Simulation summary

ordered RbK0.25Na0.25Li0.5Te [No. 121] was studied in hybrid DFT (HSE06), where its formation energy equals -1.10 eV/atom.
Within PET-OMat-S (machine-learned potential), La2Cr2C3 [C2/m] is found to have a lowest optical phonon at the zone centre (negative if imaginary) of 80.95 cm⁻¹.
Within DFT (PBEsol), IrRu8 [No. 139] (remark: without LO-TO splitting) is found to have a highest zone-center phonon frequency of 242 cm-1.
Within DFT (PBEsol), Ga7Bi2 [No. 162] is found to have a volume of 21.5 Å³/atom.
LaAgGa [P63/mmc] was studied in HISS, where its computed band gap equals 0.00 eV.
RuCrIr6 [No. 123] was studied in DFT (PBEsol) (remark: not the ground state), where its volume equals 13.7 Å³/atom.
Within DFT (r2SCAN), In2Al2NAs3 [Amm2] is found to have a lattice constant a of 4.012 Å, a lattice constant b of 7.856 Å, a lattice constant c of 11.05 Å, a density of 4.982 g/cm³, a mean distance to the nearest neighbour of 2.267 Å and a shortest distance from As to its first shell of neighbours of 2.452 Å.
Within SCAN+rVV10, FeSbO4 [No. 109] (remark: doubtful: it includes the strain energy of another functional's geometry) is found to have a formation energy of -1.62 eV/atom.
SrAg3 [Pnma] was studied in DFT (r2SCAN), where its density equals 7.255 g/cm³, its mean distance to the nearest neighbour equals 2.865 Å, its lattice constant a equals 8.219 Å, its lattice constant b equals 7.781 Å, its lattice constant c equals 5.888 Å and its shortest distance from Ag to another atom equals 2.778 Å.
Pt7Ni5 [No. 25] (+1% isotropic strain within the (010) plane) was studied in DFT (PBEsol), where its lattice constant a equals 2.722 Å, its lattice constant b equals 7.931 Å, its lattice constant c equals 7.474 Å, its density equals 17.07 g/cm³, its mean distance to the nearest neighbour equals 2.572 Å and its shortest distance from Ni to its first shell of neighbours equals 2.545 Å.
Within MACE-MPA-0 (machine-learned potential), Ti6CrNi5 [No. 65] (remark: doubtful: the cell is unstable against strain in DFT) is found to have a shear modulus (Hill average) of 28.01 GPa, a Young's modulus (Hill average) of 78.67 GPa, a Poisson's ratio (Hill average) of 0.405, a longitudinal speed of sound in a polycrystal of 5.223 km/s, a transverse speed of sound in a polycrystal of 2.092 km/s and an elastic Debye temperature of 295.0 K.
Within DFT (r2SCAN), Li2CdSiSe2Te2 [No. 42] is found to have a computed smallest direct gap of 1.320 eV.
Within PBEsol0, RbLiGeF6 [No. 149] ((11-20)-plane biaxial strain: +3%, cell clamped out of plane) is found to have a computed band gap of 9.21 eV.
C8H10 [No. 61] was studied in DFT (LDA), where its volume equals 8.1 Å³/atom. In experiments on it, the volume is 9.77 Å³/atom (150 K, diffraction).
Within PET-OMat-S (machine-learned potential), Ti2MnNi2CoAl2 [No. 115] is found to have a formation energy of -0.54 eV/atom.
Ti3Pt12Cu [No. 123] was studied in DFT (r2SCAN), where its elastic constant C33 equals 351.6 GPa, its elastic constant C44 equals 126.5 GPa, its Poisson's ratio (Hill average) equals 0.320, its longitudinal speed of sound in a polycrystal equals 4.686 km/s, its transverse speed of sound in a polycrystal equals 2.411 km/s and its elastic Debye temperature equals 326.8 K.